Simulation summary

KNaGeF6 (F-43m, no. 216), -1.5% (001) biaxial strain | PET-MAD-S 1.6+D3(BJ) (machine-learned potential) | mean atomic volume: 14 Å³ per atom
NbSiC2 (P63mc) | PET-OMat-S (machine-learned potential) | G_VRH: 77.72 GPa | aggregate Young's modulus Y (VRH): 204.3 GPa | c11: 327.1 GPa | c12: 128.5 GPa | c13: 83.69 GPa | c33: 409.8 GPa
Ge5Sn (P2/m, no. 10), +1.2% (001) biaxial strain | PBEsol | largest Ge–ligand distance in the first coordination shell: 2.625 Å | ε⊥ (normal to the (001) plane): -0.571 %
HfTi7Si8 (Pm) | r2SCAN | density of electronic states g(E) within roughly 0.4 eV on either side of the Fermi level: 0.354 states/eV per atom
WMo3S8 (P-6m2, no. 187), +1% (0001) biaxial strain | PBE+D3(BJ) | mean atomic volume: 18 Å³ per atom
NbPtSe4 (P2/m, no. 10), at 4 GPa | GFN1-xTB (tight binding) | density of electronic states g(E) within roughly 0.2 eV on either side of the Fermi level: 1.055 states/eV per atom
AlB5N6 (P-62m, no. 189), at 1 GPa | PBE+D3(BJ) | mean atomic volume: 9 Å³ per atom
CoIn2F8 (P21/c) | PBE+U | mean atomic volume: 14 Å³ per atom
YGa2AlN4 (Pm) | LDA | shortest Y–X distance (X in the first shell): 2.119 Å | largest Y–ligand distance in the first coordination shell: 2.273 Å
Mo2SbS2 (P21/m, no. 11), -3% (001) biaxial strain | PBEsol | length of lattice vector a: 6.306 Å | b lattice parameter: 3.060 Å | cell parameter along the c axis: 9.608 Å | density: 7.032 g/cm³ | average nearest-neighbour interatomic distance: 2.424 Å | shortest S–X distance (X in the first shell): 2.326 Å; vs measured: Mo2SbS2 (P21/m): a = 6.509, b = 3.182, c = 9.355 Å (powder X-ray diffraction, on the paper's own axes)
PbHgSeTe (R3m) | PET-OMat-S (machine-learned potential) | mean atomic volume: 30 Å³ per atom
Be3CdO4 (I-42m, no. 121) | HSE06@PBE | calculated band gap Eg: 4.6 eV
TiVMnFe (P4mm, no. 99), at 5 GPa | LDA | average electron speed at the Fermi level: 3.491 10⁵ m/s
NiGe (P63/mmc, no. 194) | MACE-MPA-0 (machine-learned potential) | formation energy: -0.3 eV atom⁻¹
Sr6Y2V4O15 (C2, no. 5) | PBE+U | formation energy: -3.0 eV atom⁻¹
Ta2WTiSi4 (Pmm2, no. 25) | PET-OMAD-S (machine-learned potential) | lowest optical-branch frequency at the BZ center (negative for an imaginary mode): 78.36 cm⁻¹
grattarolaite (Fe3PO7) (R3m) | PBEsol (remark: not the ground state; doubtful) | lowest optical-branch frequency at the BZ center (negative for an imaginary mode): 50.63 cm⁻¹
TiMo2ReS8 (P3m1, no. 156) | LDA | density of electronic states g(E) within roughly 0.4 eV on either side of the Fermi level: 0.308 states/eV per atom | spin polarisation near the Fermi level: 11.84 % | largest local spin magnetic moment μ_spin: 0.419 μB
Y2TiSiO7 (Cm, no. 8) | MACE-MPA-0 (machine-learned potential) (remark: without LO-TO splitting) | ω_max(Γ): 888 cm⁻¹
HfZrS2Se2 (P-3m1, no. 164), uniaxial strain ∥ [1-100]: +1% | PBE+D3(BJ) | mean transverse strain ε_trans: -0.174 %
Si6GeSn5 (Cm), +4.5% shear strain between [010] and [001] | PBE+D3(BJ) | E(ε) − E(0): 3.567 meV atom⁻¹ | σ_shear: 0.910 GPa
In3GaAs4 (P3m1, no. 156) | PBEsol | c44: 23.06 GPa | Poisson's ratio (Hill): 0.293 | estimated Vickers hardness (empirical correlation): 4.163 GPa | polycrystalline longitudinal elastic wave velocity vl: 4.132 km s⁻¹ | polycrystalline transverse sound velocity: 2.234 km s⁻¹ | elastic-constant Debye temperature TD: 248.0 K
zinc-blende MnN, +1% (110) biaxial strain | PET-OMat-S (machine-learned potential) (remark: without LO-TO splitting) | ω_max(Γ): 551 cm⁻¹
TaVSe5 (I4mm, no. 107), at 2 GPa | rev-vdW-DF2 | density of electronic states g(E) within roughly 0.2 eV on either side of the Fermi level: 0.659 states/eV per atom
wurtzite BeO (P63mc, no. 186), shear strain of +3.38% between the [0001] and [11-20] directions | PBEsol | E(ε) − E(0): 3.360 meV atom⁻¹ | σ_shear: 4.619 GPa
ScIn2YN4 (P3m1), +1.5% biaxial strain in the (11-20) plane | MACE-MPA-0+D3(BJ) (machine-learned potential) | E(ε) − E(0): 3.164 meV atom⁻¹ | ⟨σ∥⟩ (tension positive): 2.204 GPa
rutile MgF2 (P42/mnm) | PBE | me*: 0.53 m₀
InBiS2 (P-6m2, no. 187) | PBE | mean atomic volume: 31 Å³ per atom
NiPd (R-3m, no. 166) | PBE | density of electronic states g(E) within roughly 0.2 eV on either side of the Fermi level: 1.496 states/eV per atom | average electron speed at the Fermi level: 3.046 10⁵ m/s | spin polarisation near the Fermi level: -75.49 % | largest local spin magnetic moment μ_spin: 0.822 μB
Zr2Nb3C2N3 (R3m), -1% biaxial strain in the (11-20) plane | PBEsol | mean atomic volume: 11 Å³ per atom
WMo3 (C2/m, no. 12), -0.5% (010) biaxial strain | PBEsol | density of electronic states g(E) within roughly 0.2 eV on either side of the Fermi level: 0.562 states/eV per atom | E(ε) − E(0): 1.368 meV atom⁻¹ | ⟨σ∥⟩ (tension positive): -2.511 GPa
Al4WC5 (R-3m, no. 166) | MACE-MPA-0 (machine-learned potential) | c11: 288.9 GPa | c12: 192.1 GPa | c13: 114.6 GPa | c33: 303.1 GPa | c44: -79.79 GPa